{"compound": "Co2PS3", "space_group": "P21", "method": "r2SCAN", "largest atomic moment [μB]": 0.90, "magnetisation [T]": 0.14, "size of the spin polarisation at Fermi level [%]": 100, "lead of parallel spins over the best other order [meV per magnetic atom]": 15.3}
{"compound": "δ-manganese orthogermanate", "method": "r²SCAN+U", "largest atomic moment [μB]": 4.19, "magnetisation [T]": 0.00, "lead of parallel spins over the best other order [meV per magnetic atom]": -75}
{"compound": "Co2VGa", "space_group": "Fm-3m", "method": "r2SCAN", "largest atomic moment [μB]": 1.12, "magnetisation [T]": 0.50, "size of the spin polarisation at Fermi level [%]": 100, "lead of parallel spins over the best other order [meV per magnetic atom]": 94, "experiment": "saturation moment per atom = 0.4825 μB (L2_1 cubic full Heusler, 0 K, vibrating sample magnetometry)"}
{"compound": "orthorhombic Al4FeNd", "space_group": "#51", "method": "r2SCAN", "remark": "4f moments left out", "largest atomic moment [μB]": 1.54, "magnetisation [T]": 0.00, "size of the spin polarisation at Fermi level [%]": 0.00, "lead of parallel spins over the best other order [meV per magnetic atom]": -54}
{"compound": "monoclinic MoLiP2O7", "space_group": "#4", "method": "r²SCAN+U", "remark": "the magnetic order is undecided", "largest atomic moment [μB]": 1.77, "magnetisation [T]": 0.25, "lead of parallel spins over the best other order [meV per magnetic atom]": -1}
{"compound": "FeAl12", "space_group": "Im-3", "method": "r2SCAN", "largest atomic moment [μB]": 1.53, "magnetisation [T]": 0.00, "size of the spin polarisation at Fermi level [%]": 0.00, "lead of parallel spins over the best other order [meV per magnetic atom]": -46}
{"compound": "tetragonal Ni2O5S", "space_group": "#141", "method": "r²SCAN+U", "largest atomic moment [μB]": 1.69, "magnetisation [T]": 0.00, "lead of parallel spins over the best other order [meV per magnetic atom]": -2}
{"compound": "BaMnF5", "space_group": "P212121", "method": "r²SCAN+U", "remark": "the magnetic order is undecided", "largest atomic moment [μB]": 3.27, "magnetisation [T]": 0.47, "lead of parallel spins over the best other order [meV per magnetic atom]": 0.0}
{"compound": "orthorhombic NiGeO2", "space_group": "#62", "method": "HSE06", "largest atomic moment [μB]": 1.69, "magnetisation [T]": 0.00, "lead of parallel spins over the best other order [meV per magnetic atom]": -27}
{"compound": "layered perovskite distrontium ruthenate", "method": "r2SCAN", "remark": "the magnetic order is undecided", "largest atomic moment [μB]": 1.09, "magnetisation [T]": 0.24, "size of the spin polarisation at Fermi level [%]": 99, "lead of parallel spins over the best other order [meV per magnetic atom]": 2}
{"compound": "hexagonal KGe2V3O9", "space_group": "#194", "method": "r²SCAN+U", "largest atomic moment [μB]": 1.49, "magnetisation [T]": 0.00, "lead of parallel spins over the best other order [meV per magnetic atom]": -4}
{"compound": "orthorhombic Zn2Na3O4", "space_group": "#58", "method": "r2SCAN", "remark": "the magnetic order is undecided", "largest atomic moment [μB]": 0.29, "magnetisation [T]": 0.10, "size of the spin polarisation at Fermi level [%]": 80, "lead of parallel spins over the best other order [meV per magnetic atom]": 2}
{"compound": "Ba2VSi2O8", "space_group": "P4bm", "method": "r2SCAN", "remark": "the magnetic order is undecided", "largest atomic moment [μB]": 0.70, "magnetisation [T]": 0.00, "lead of parallel spins over the best other order [meV per magnetic atom]": 0.0}
{"compound": "hexagonal V2Ti3Si3", "space_group": "#193", "method": "r2SCAN", "largest atomic moment [μB]": 0.73, "magnetisation [T]": 0.00, "size of the spin polarisation at Fermi level [%]": 0.00, "lead of parallel spins over the best other order [meV per magnetic atom]": -16}
{"compound": "Pr2Fe3CoGe4", "space_group": "P-4m2", "method": "r2SCAN", "remark": "4f moments left out; the magnetic order is undecided", "largest atomic moment [μB]": 2.74, "magnetisation [T]": 0.00, "size of the spin polarisation at Fermi level [%]": 0.00, "lead of parallel spins over the best other order [meV per magnetic atom]": -2}
{"compound": "Ba2Pb2CuFeO6", "space_group": "Pnc2", "method": "r²SCAN+U", "largest atomic moment [μB]": 3.91, "magnetisation [T]": 0.00, "lead of parallel spins over the best other order [meV per magnetic atom]": -180}